{"formula": "ZnPbMgSe3", "sg": "P3m1, trigonal", "xc": "DFT-PBEsol", "remark": "doubtful: the gap is so narrow that the bands may be crossed or inverted", "calculated band gap [eV]": 0.06}
{"formula": "Mg4Cd4Te3SSe4", "sg": "P1", "case": "on the lattice of Mg4Pb4Te3SSe4", "xc": "MN12-SX", "calculated band gap [eV]": 1.92}
{"formula": "Ga4V2Sc", "sg": "I4/mmm, tetragonal", "xc": "DFT-HSE06", "calculated band gap [eV]": 0.00}
{"formula": "hafnium(IV) oxide", "sg": "Pbcn, orthorhombic", "case": "-1.5% strain applied along the [001] axis", "measured": "unstrained HfO2 (amorphous): band gap = 5.7 eV (electron energy loss spectroscopy)", "xc": "DFT-HSE06", "calculated band gap [eV]": 6.44}
{"formula": "y-YPS", "case": "-1% (001) biaxial strain", "xc": "DFT-HSE06", "calculated band gap [eV]": 7.10}
{"formula": "Nb4Mo3Ni2", "sg": "P-3m1", "xc": "MS-PBEl", "calculated band gap [eV]": 0.00}
{"formula": "wurtzite-derived Mg2PN3", "case": "[001] axis strained by +1.5%, remaining dimensions unchanged", "measured": "unstrained Mg2PN3 (Cmc21): band gap = 5.3 eV (powder, N K-edge X-ray emission and absorption spectroscopy)", "xc": "N12", "calculated band gap [eV]": 3.94}
{"formula": "Nb2ZrCaO8", "sg": "I-4m2, tetragonal", "xc": "DFT-r2SCAN", "calculated band gap [eV]": 3.66}